Simulation summary

formula & symmetry & theory & cell volume per atom [Å^3/atom] & observed \\
\hline
Hf$_2$Si$_2$Ta & P4/mbm & r²SCAN & 17 & - \\
Cs2HgBr4 & Pnma & r2SCAN+rVV10 & 39 & volume 40.19 Å³/atom (diffraction) \\
Ni5PtZn2 & Cmmm & r²SCAN & 12 & - \\
CsDyS$_2$ & P6$_3$/mmc & r2SCAN+rVV10 & 28 & - \\
La$_8$NP$_3$Se$_4$ & R$\bar{3}$m & r2SCAN+rVV10 & 27 & - \\
AgLa$_4$SSe$_2$ & P2/m & r2SCAN+rVV10 & 28 & - \\
LaMg$_2$RhSr & P4/mmm & r²SCAN & 30 & - \\
CaSeO$_3$ (calcium selenite) & P2$_1$/c & r2SCAN+rVV10 & 16 & - \\
O$_8$RhRuSr$_2$ & P1 & r²SCAN & 14 & - \\
CaPd$_2$Si$_4$Y & Amm2 & r²SCAN & 18 & - \\
Hf$_5$Sb$_2$Sn & I4/mcm & r²SCAN & 22 & - \\
InNa$_2$Np$_3$Te$_6$ & C2/m & r2SCAN+rVV10 & 34 & - \\
La$_2$Mg$_2$Ru & I4/mmm & r²SCAN & 26 & - \\
B$_6$Ni$_{12}$Tb & R$\bar{3}$m & r²SCAN & 10 & B6Ni12Tb (Cmc21): volume 10.18 Å³/atom (diffraction) \\
CP$_2$Sc$_4$ & Pbam & r²SCAN & 18 & - \\
MnMoSc & Imma & r²SCAN & 17 & - \\
CaCoLa$_2$Mg & P4/mmm & r²SCAN & 30 & - \\
Cs$_2$F$_6$TlYb & Fm$\bar{3}$m & r²SCAN & 22 & - \\
HoIn & Pm$\bar{3}$m & r²SCAN & 26 & volume 26.88 Å³/atom (diffraction) \\
C$_2$MnSc$_2$ & C2/m & r²SCAN & 14 & - \\
Sc3Zn4Sn2 & C2/m & r²SCAN & 19 & - \\
ordered K$_{0.2}$Na$_{0.8}$H & C2/m & r²SCAN & 16 & - \\
GdNiGe3 & Cmmm & r²SCAN & 18 & - \\
DyGeIr & Pnma & r²SCAN & 19 & - \\